Calculated properties

trigonal Zn2SrP2 (P-3m1, no. 164) was studied in HSE06, where its theoretical electronic band gap equals 1.47 eV. Measurements on Zn2SrP2 (P-3m1) find an optical gap of 1.7 eV (an indirect gap, at an unstated temperature, from a diffuse-reflectance Tauc plot, on a powder).
cubic U3Ge (Pm-3m, no. 221) was studied in r²SCAN, where its theoretical electronic band gap equals 0.00 eV.
Within r²SCAN0, rhombohedral RhSc15Mg8O32 (R-3m, no. 166) is found to have a theoretical electronic band gap of 5.59 eV.
tetragonal CdAs4 (P41212, no. 92) was studied in HSE06, where its theoretical electronic band gap equals 0.93 eV.
Ba5InIr4O18 (P1) was studied in HSE06, where its theoretical electronic band gap equals 1.56 eV.
In3VO6 (R-3) was studied in HSE06, where its theoretical electronic band gap equals 1.76 eV.
Within HSE06, monoclinic WBi24Sb7Te48 (Cm, no. 8) is found to have a theoretical electronic band gap of 0.78 eV.
triclinic Ce4LiNa4Rb7F24 (P1, no. 1) was studied in r²SCAN+U, where its theoretical electronic band gap equals 2.10 eV.
rhombohedral SnCa3Te4 (R-3m, no. 166) was studied in r²SCANh, where its theoretical electronic band gap equals 2.04 eV.
Within r²SCAN+rVV10, tetragonal InSc3S6 (I41/amd, no. 141) is found to have a theoretical electronic band gap of 1.25 eV.
Within HSE06, triclinic Rh7GaBa8F40 (P-1, no. 2) is found to have a theoretical electronic band gap of 2.70 eV.
Within HSE06, YInSe3 (R3m) is found to have a theoretical electronic band gap of 1.35 eV.
CsZn4P3 (P4/mmm) was studied in DD-r²SCANH with spin-orbit coupling, where its theoretical electronic band gap equals 0.98 eV.
Within r²SCAN, BaTi2O5 (Cmce) is found to have a theoretical electronic band gap of 3.19 eV. As measured, BaTi2O5 (C2) has an optical gap of 3.4 eV (roughly, at an unstated temperature, from the optical absorption edge, on a single crystal).
triclinic ZnLi2GeTeS3 (P1, no. 1) was studied in HSE06, where its theoretical electronic band gap equals 3.03 eV.
monoclinic Ga2TeSe2 (Cc, no. 9) was studied in DD-RSH-CAM with spin-orbit coupling, where its theoretical electronic band gap equals 1.47 eV.